Simulation summary

We ran RS-DDH on Hf₃TiO₈ (hafnium titanium oxide) (C2/m, monoclinic) (-0.8% isotropic strain within the (001) plane) and found that its calculated band gap E_g is 4.55 eV. We ran DFT (r2SCAN) on VMoAs₂ (vanadium molybdenum arsenide) (P3̄m1, trigonal) and found that its phonon-limited basal-plane resistivity at 300 K is 45.30 μΩ cm, its phonon-limited resistivity along the c axis at 300 K is 25.17 μΩ cm, its dimensionless electron–phonon coupling λ_el-ph is 0.346 and its mean free path of electrons at 300 K is 4.579 nm. When Ti₂TaMo₃ intermetallic (P4mm, tetragonal) is calculated with PET-OMat-S (machine-learned potential), the elastic constant C44 is 5.54 GPa and the Poisson's ratio (Voigt–Reuss–Hill average) is 0.435. When KLiHgS2 (I-4m2) is calculated with PET-MAD-S 1.6 (machine-learned potential), the cell volume per atom is 23.4 Å3/atom. We ran DFT (r2SCAN) on Mg₅ZnO₆ (magnesium zinc oxide) (P3̄m1, trigonal) and found that its calculated band gap E_g is 4.29 eV. We ran DFT (r2SCAN) on AlSb (aluminium antimonide) (+1.5% isotropic strain within the (110) plane) and found that its low-frequency dielectric constant is 11.8. In the lab, unstrained AlSb (zincblende, F-43m) shows a static permittivity of 11.21 (300 K). When CoPt5Cu6 (P-62m) is calculated with EAM (force field), the shear modulus (VRH average) is 51.15 GPa, the Young's modulus E in the Hill approximation is 140.5 GPa, the highest Γ-point phonon frequency of the simulation cell is 252.7 cm-1, the mixing energy relative to CoCu and PtCu in the P63/mmc structure is -21.06 meV/atom, the Poisson's ratio (Voigt–Reuss–Hill average) is 0.373 and the aggregate compressional wave velocity V_P is 4.025 km s⁻¹. When ZnPd2Cu (Fm-3m) (+1.6% biaxial strain in the (110) plane) is calculated with hybrid DFT (HSE06), the D(E) averaged from about 0.2 eV below to about 0.2 eV above E_F is 0.124 states/eV per atom, the strain energy is 5.437 meV/atom and the mean in-plane stress σ_∥ (positive = tensile) is 3.834 GPa. We ran PET-OMAD-S+D3(BJ) (machine-learned potential) on RbScS2 (P63/mmc) and found that its cell volume per atom is 22.5 Å3/atom. As measured, RbScS2 (R-3m) has a volume of 23.98 Å³/atom (293 K, diffraction). We ran DFT (r2SCAN) on TiTa₂V₃N₆ (titanium tantalum vanadium nitride) (P3m1, trigonal) (fixed TiTa₂Nb₃N₆ cell) and found that its average nearest-neighbor distance is 2.198 Å and its ⟨d_NN⟩ (V site, 6-fold coordination) is 2.179 Å. We ran DFT (r2SCAN) on CsRb₂Au₃Br₆ (cesium rubidium gold bromide) (C2/m, monoclinic) and found that its ⟨d_NN⟩ (Rb site, 6-fold coordination) is 3.482 Å. We ran DFT-PBEsol on Zr₂RuSi₂ (zirconium ruthenium silicide) (P4/mbm, tetragonal) and found that its cell volume per atom is 16.3 Å3/atom. We ran PET-OMAD-S (machine-learned potential) on Pd₂AuZn₃ intermetallic (P4/mmm, tetragonal) and found that its lowest optical phonon frequency at Γ (imaginary shown as negative) is 61.24 cm-1. When HfZr3 (Pmm2) is calculated with SOGGA (remark: without LO-TO splitting), the highest Γ-point phonon frequency is 188 cm-1. We ran DFT (r2SCAN) on Rb₂TeO₄ (rubidium tellurate) (I4/mmm, tetragonal) and found that its cell volume per atom is 16.1 Å3/atom. When ZnAl₂HfN₄ (zinc aluminum hafnium nitride) (I4̄2m, tetragonal) is calculated with PET-MAD-S 1.6 (machine-learned potential), the lowest optical phonon frequency at Γ (imaginary shown as negative) is 177.7 cm-1. When Ga₃Al₂N₄P (Cm, monoclinic) (-2% isotropic strain within the (010) plane) is calculated with DFT (r2SCAN), the calculated band gap E_g is 1.23 eV. We ran DFT-PBEsol on Sc₃AlN (scandium aluminum nitride) (Cmmm, orthorhombic) (remark: without LO-TO splitting) and found that its highest Γ-point phonon frequency is 516 cm-1. When Y₂ZrN₃ (yttrium zirconium nitride) (P3̄m1, trigonal) (P = 8 GPa) is calculated with MS-B86bl, the cell volume per atom is 13.2 Å3/atom. When YIn3O6 (R3) is calculated with hybrid DFT (HSE06) (remark: doubtful: it includes the strain energy of another functional's geometry), the E_form is -2.12 eV atom⁻¹. When Mg4CdSSe4 (Imm2) is calculated with DFT-PBEsol, the conduction-band effective mass is 0.18 mₑ. We ran optB86b-vdW on NbV₂CN₂ (Amm2, orthorhombic) and found that its D(E) averaged from about 0.2 eV below to about 0.2 eV above E_F is 0.597 states/eV per atom. We ran hybrid DFT (HSE06) on SnTiGe2Te2 (P4mm) (-1.2% uniaxial strain along [001]) and found that its lowest optical phonon frequency at Γ (imaginary shown as negative) is 35.13 cm-1. We ran hybrid DFT (HSE06) on geikielite (magnesium titanium trioxide) (+1% isotropic strain within the (112̄0) plane) and found that its calculated band gap E_g is 5.23 eV. In experiments on unstrained MgTiO3 (R-3), the band gap is 3.7 eV (298 K).